First-principles data

| Compound | Symmetry | Case | observed | Theory | Remark | Result |
|---|---|---|---|---|---|---|
| V2NbTa3C6 | No. 156 | - | - | DFT-PBEsol | - | computed band-gap energy 0.00 eV |
| InRhZrMg | No. 216 | - | - | DFT (LDA) | - | elastic constant C44 52.47 GPa; polycrystalline Poisson's ratio ν (Hill average) 0.387; polycrystalline P-wave velocity 4.649 km s⁻¹; transverse acoustic velocity vT in polycrystalline form 1.994 km s⁻¹; elastic Debye temperature θD 257.1 K |
| Cd2AsI | I-42d | at 3 GPa | - | hybrid DFT (HSE06) | - | computed band-gap energy 1.60 eV |
| CaMgZn2Al | I-4m2 | - | - | SOGGA | - | lowest optical-branch frequency at the BZ center (negative for an imaginary mode) 107.0 1/cm |
| InB4As2P3 | No. 160 | - | - | DFT-PBEsol | - | computed band-gap energy 0.00 eV |
| MgGa2Se4 | I-42m | - | - | WC | - | E_form -0.75 eV/atom |
| Cd2BaRb2O4 | No. 12 | - | - | DFT (r2SCAN) | - | V/N 21.2 A^3/atom |
| LaPdCuZn | R3m | -3.6% biaxial strain in the (11-20) plane | - | hybrid DFT (HSE06) | - | density of states N(E) averaged over approximately EF ± 0.2 eV 0.447 states/eV per atom; Fermi velocity averaged over the Fermi surface 6.169 10⁵ m/s; mean in-plane stress (negative in compression) -5.024 GPa |
| RbGaH | R-3m | - | - | hybrid DFT (HSE06) | doubtful: it includes the strain energy of another functional's geometry | E_form -0.16 eV/atom |
| SnInAg2Sb2 | No. 160 | -0.75% uniaxial strain along [0001] | - | DFT (r2SCAN) | - | density of states N(E) averaged over approximately EF ± 0.2 eV 0.371 states/eV per atom; E_strain 0.104 meV per atom; uniaxial tensile stress (negative in compression) -0.259 GPa |
| WTiZr | No. 74 | - | - | DFT-PBEsol | - | V/N 18.1 A^3/atom |
| ordered Sn0.125Si0.875C | No. 115 | - | - | TASK | doubtful | harmonic average of the effective mass of holes over crystal directions 0.822 m₀ |
| wurtzite ZnO | - | -1.5% biaxial strain in the (10-10) plane | unstrained ZnO (P63mc): volume 11.90 Å³/atom (293 K, diffraction) | r2SCAN+D4 | - | V/N 11.6 A^3/atom |
| BiCaO2I | No. 107 | on the lattice of PbBiO2I | - | DSH | - | computed band-gap energy 3.09 eV |
| L12 TaRh3 | Pm-3m | -2.4% uniaxial strain along [110] | unstrained TaRh3 (Pm-3m): volume 14.38 Å³/atom (diffraction) | r2SCAN+SOC | - | V/N 14.2 A^3/atom |
| AlGa2Sr4 | No. 166 | - | - | r2SCAN+SOC | - | computed band-gap energy 0.00 eV |
| Pd3In | Pm-3m | +0.75% biaxial strain in the (111) plane | - | OFR2 | - | V/N 15.8 A^3/atom |
| chalcopyrite AlAgSe2 | - | - | volume 23.83 Å³/atom (diffraction) | PET-MAD-S 1.6+D3(BJ) (machine-learned potential) | - | V/N 24.1 A^3/atom |
| CuPN2 | No. 122 | -3.6% uniaxial strain along [001] | - | PET-OMat-S+D3(BJ) (machine-learned potential) | - | V/N 9.4 A^3/atom |
| Au3AgTa4Zr4 | No. 107 | - | - | hybrid DFT (HSE06) | - | computed band-gap energy 0.00 eV |
| CdI2-type HfSe2 | - | -1% uniaxial strain along [11-20] | - | rev-vdW-DF2 | - | V/N 24.7 A^3/atom |
| La3Te2S | No. 164 | at 6 GPa | - | DFT (r2SCAN) | - | a 4.284 angstrom; unit-cell edge length c 10.87 angstrom; density 6.765 g/cc; mean nearest-neighbour (NN) spacing 3.023 angstrom; shortest bond length from Te to its first coordination sphere 3.148 angstrom; longest Te bond length in the first coordination shell 3.167 angstrom |
| NiPdBr6 | No. 148 | - | - | DFT (r2SCAN) | not the ground state | lowest optical-branch frequency at the BZ center (negative for an imaginary mode) 52.03 1/cm |
| ordered Ga0.375Al0.625 | No. 65 | - | - | DFT (LDA) | - | E_form 0.03 eV/atom |